formula  space group  expt.  method  remark  volume [Å³ per atom]
La2Y2Ge2O  I4/mmm  -  r2SCAN+D3(BJ)-ATM  -  24.2
Sc8Ru6CoRh  Cmmm  -  PBEsol  -  15.7
MgLaSn  Fmmm  -  PET-OMat-S (machine-learned potential)  -  29.1
SrPbO2  P4/mmm  -  WC  -  17.2
Cu2SiS3  Imm2  -  r2SCAN+D4  -  17.2
Al2Ga2STe5  P1  -  r2SCAN  -  30.5
Ba2Y4Se3S3  C2/m  -  PBEsol  -  24.7
Zr2HfTaC2N2  C2/m  -  r2SCAN  -  12.0
PtSe  P42/m  -  PET-OMat-S (machine-learned potential)  -  20.3
ordered SnSe0.5S0.5  Pm  -  rev-vdW-DF2  -  25.7
SrRuO3  R-3m  SrRuO3 (Pnma): volume = 12.08 Å³/atom (diffraction)  SevenNet-0 (machine-learned potential)  -  13.2
La2PdNiSb2  P-6m2  -  PBEsol  -  23.8
V3B4  Immm  volume = 8.62 Å³/atom (295 K, diffraction)  PBEsol  -  8.3
Cu2BiSbS2F4  Amm2  -  vdW-DF-cx  doubtful: it relaxed to a cell whose proportions differ from the given one's by over 8%  16.8
ordered MgTe0.5Se0.5  P4/mmm  -  MACE-MPA-0 (machine-learned potential)  -  23.8
NbIr3  Pm-3m  volume = 14.75 Å³/atom (diffraction)  r2SCAN  -  14.8
CrZrTaC3  Imm2  -  PBEsol  -  10.8
Hf3TiNb2CoSb2  Amm2  -  r2SCAN  -  19.1
Ir2Rh3Pt2  C2/m  -  r2SCAN  -  14.3
SnGeSeTe  Pm  -  r2SCAN+rVV10  -  28.0
Cd2Ge2PAs3  C2  -  LDA  -  23.8
ScMnSi  P4/nmm  -  HSE06  doubtful  17.7
AgInSTe  Cc  -  r2SCAN  -  28.9
CrB-type YGe  Cmcm  -  PET-OMat-S (machine-learned potential)  -  23.0
TiW2Mn  F-43m  -  r2SCAN  -  14.5
Mg5Rh4Pd  P4/mmm  -  PET-OMAD-S (machine-learned potential)  -  14.8
Mg5CdSSe5  P31m  -  SevenNet-0 (machine-learned potential)  -  26.8
Sr2RuH6  Fm-3m  volume = 12.19 Å³/atom (diffraction)  LDA  -  11.5
Rb2LiCoCl6  P-3m1  -  HSE06  -  25.8
ZnAc2O4  I4/mmm  -  MACE-MPA-0 (machine-learned potential)  -  15.1
Ba2AgAuPb12  I4/mmm  -  PBEsol  -  32.5
Ra2Mg2SbPH2  Pm  -  PBEsol  -  24.0